formula	space group	case	method	result	expt.
La4N3F3	P2/m	-	HSEsol	calculated smallest valence-to-conduction band gap at the same k-point 2.036 eV	-
Al	Fm-3m	at 9 GPa	r2SCAN	a-axis length 3.883 Å; density 3.060 g cm⁻³; mean nearest-neighbour (NN) spacing 2.746 Å; shortest Al nearest-neighbour distance 2.746 Å; maximum first-shell Al–neighbour separation r_max 2.746 Å; ΔV/V_0 -7.743 %	Al (Fm-3m) at ambient pressure: a = 4.04 Å; Al (fcc, Fm-3m) at ambient pressure: density = 2.7 g/cm³
Pb3CdSn2S6	Cmmm	(100) in-plane biaxial strain of +1.5%	MACE-MPA-0 (machine-learned potential)	strain energy per atom 3.937 meV per atom; half-trace of the in-plane stress tensor (compression negative) 1.566 GPa	-
TaNi3	I4/mmm	on the lattice of TaPd3	revTPSS	mean density of states in a window of roughly ±0.2 eV centred on E_F 0.515 states/eV per atom; average Fermi velocity 3.517 10⁵ m/s; maximum local spin moment 0.000 μ_B	-
Au3CuSn4	C2/m	(001) in-plane biaxial strain of -2%	PBE	volume per atom 22.3 Å³ per atom	-
Y4As3F3	P2/m	-	SevenNet-0 (machine-learned potential)	heat of formation -2.36 eV atom⁻¹	-
Rh	Fm-3m	-	PBEsol	volume per atom 13.7 Å³ per atom	volume = 13.75 Å³/atom (diffraction)
zinc-blende gallium nitride	-	(001) in-plane biaxial strain of -1.2%	CHGNet 0.3.0 (machine-learned potential)	volume per atom 11.6 Å³ per atom	unstrained GaN (P63mc): volume = 11.52 Å³/atom (diffraction)